AM05 run on BaBi2Al2O7 (space group R32) finished: lowest optical-branch frequency at the BZ center (negative for an imaginary mode) = -26.91 cm-1
HSE06 hybrid DFT run on In2Ga3BSb6 (space group Pmm2, orthorhombic) finished: ΔE_f = -0.03 eV/atom
r2SCAN meta-GGA run on CaMgSn (space group P4/nmm, tetragonal) finished: ΔE_f = -0.63 eV/atom
DFT-LDA run on AgHg2AlTe4 (space group I-42m), at 1.5 GPa finished: atomic volume = 30.2 Å³ per atom
SevenNet-l3i5 (machine-learned potential) run on Hf2S (space group P63/mmc, hexagonal), [11-20] axis strained uniaxially by -1.2% (remark: without LO-TO splitting) finished: highest Γ-point phonon frequency = 328 cm-1
DFT (PBEsol) run on ScRhPd2 (space group P4/mmm) finished: ΔE_f = -0.71 eV/atom
HSE06 hybrid DFT run on MgHfO3 (space group R3c, rhombohedral) finished: calculated VBM–CBM gap = 6.93 eV
DFT (PBEsol) run on GaAl2P3 (space group P3m1), at 0.5 GPa finished: lowest optical-branch frequency at the BZ center (negative for an imaginary mode) = 79.31 cm-1, mean κ_lat (T = 300 K) = 45.31 W/(m K), phonon thermal conductivity κ_ph in the plane normal to c at 300 K = 50.98 W/(m K), c-axis phonon thermal conductivity κ_ph at T = 300 K = 33.95 W/(m K), average lattice thermal conductivity of the isotopically pure crystal at 300 K = 46.35 W/(m K)
SOGGA run on TiNiSi (space group P63mc, hexagonal) finished: ΔE_f = -0.90 eV/atom
CHGNet 0.3.0 (machine-learned potential) run on brookite TiO2, +4.5% shear deformation between [100] and [001] finished: lowest optical-branch frequency at the BZ center (negative for an imaginary mode) = 86.09 cm-1
r2SCAN+D3(BJ) run on 1T-SnSe2 (space group P-3m1), +3% biaxial strain in the (0001) plane finished: atomic volume = 27.1 Å³ per atom [lab value: unstrained SnSe2 (P-3m1): volume 25.73 Å³/atom (diffraction)]
DFT (PBEsol) run on CaCuIn5 (space group P4/mmm, tetragonal) finished: ΔE_f = -0.21 eV/atom
DFT (PBEsol) run on AuPdIn (space group C2/m) finished: ΔE_f = -0.36 eV/atom
DSH run on ordered Zn0.75Cd0.25O2 (space group R-3, rhombohedral) (remark: doubtful: the step to a band edge, which was taken from another method's bands, may not hold here) finished: calculated VBM–CBM gap = 5.46 eV
MACE-MPA-0 (machine-learned potential) run on Ba2SrAs2 (space group P-3m1, trigonal) finished: polycrystalline shear modulus in the Voigt-Reuss-Hill approximation = 9.67 GPa, Young's modulus E in the Hill approximation = 25.77 GPa, stiffness matrix element C11 = 50.48 GPa, stiffness matrix element C12 = 28.43 GPa, stiffness matrix element C13 = 23.04 GPa, stiffness matrix element C33 = 21.31 GPa
DFT (PBEsol) run on Ca2ZnO3 (space group Cc, monoclinic) (remark: without LO-TO splitting) finished: highest Γ-point phonon frequency = 504 cm-1
HISS+SOC run on SrHfP2O8 (space group P-3, trigonal) finished: calculated smallest direct gap = 7.085 eV, harmonic mean of the directional hole effective masses = 2.000 mₑ, polycrystalline shear modulus in the Voigt-Reuss-Hill approximation = 45.90 GPa, Young's modulus E in the Hill approximation = 114.6 GPa, stiffness matrix element C11 = 185.3 GPa, stiffness matrix element C12 = 88.11 GPa
HSE06 hybrid DFT run on TiNb7 (space group P4/mmm, tetragonal) finished: atomic volume = 17.7 Å³ per atom
HSE06 hybrid DFT run on ordered In0.5Al0.5Sb (space group R3m, rhombohedral) finished: lowest optical-branch frequency at the BZ center (negative for an imaginary mode) = 32.84 cm-1
HISS run on Ag3SO4F (space group P-43m, cubic), under 16 GPa pressure finished: lowest optical-branch frequency at the BZ center (negative for an imaginary mode) = -53.20 cm-1
MACE-MPA-0 (machine-learned potential) run on CsC2O2 (space group C2/m, monoclinic) (remark: doubtful: it relaxed to a cell whose proportions differ from the given one's by over 8%) finished: atomic volume = 20.1 Å³ per atom
GW (G0W0@HSE06) run on Na2PbCdCl6 (space group R3), +1.5% uniaxial strain along [1-100] finished: calculated VBM–CBM gap = 5.88 eV
r2SCAN meta-GGA run on ScTiPt2 (space group P4/mmm, tetragonal), lattice parameters set to ScTiNi2 values finished: average DOS within approximately ±0.2 eV of the Fermi level = 0.951 states/eV per atom, mean carrier speed at the Fermi energy = 4.585 10⁵ m/s, direction-averaged Drude plasma frequency = 6.638 eV, Drude ħω_p (ab-plane component) = 6.925 eV, c-axis Drude plasma frequency = 6.024 eV, direction-averaged ρλ = 6.108 10⁻¹⁶ Ω m²
DFT-LDA run on IBr (space group P21/c, monoclinic) finished: calculated smallest direct gap = 1.017 eV
HSE06 hybrid DFT run on NiSi (space group Pmmn, orthorhombic), +3% shear deformation between [010] and [100] finished: average DOS within approximately ±0.2 eV of the Fermi level = 0.204 states/eV per atom, mean carrier speed at the Fermi energy = 7.369 10⁵ m/s, strain energy = 4.083 meV per atom, tangential stress = 3.976 GPa
HSE03 run on Pd3S2 (space group R32) finished: calculated VBM–CBM gap = 0.00 eV
r2SCANh+SOC run on Ca4Ta2O9 (space group P63/m, hexagonal) finished: atomic volume = 13.8 Å³ per atom
HISS run on CaAg2SiSe4 (space group I222, orthorhombic) finished: bulk modulus B = 35 GPa
r2SCAN meta-GGA run on AcScTeO6 (space group P312, trigonal), uniaxial ε_[0001] = +2%, ε_⊥ = 0 finished: strain energy = 2.840 meV per atom, σ_uniaxial (tensile > 0) = 3.066 GPa
HSE06 hybrid DFT run on ordered In0.25Al0.75N (space group Pm, monoclinic) finished: calculated VBM–CBM gap = 3.37 eV
PET-OMAD-S (machine-learned potential) run on LiAlTe2 (space group P-3m1, trigonal) finished: stiffness matrix element C44 = 12.67 GPa, ν_H = 0.311, v_L (polycrystal) = 3.689 km/s, shear sound speed (polycrystalline) = 1.932 km/s, Debye temperature from elastic constants = 224.7 K
PBEsol+SOC run on Cu2Co2PtNi (space group P4/mmm) finished: magnetic moment per atom = 0.66 μB/atom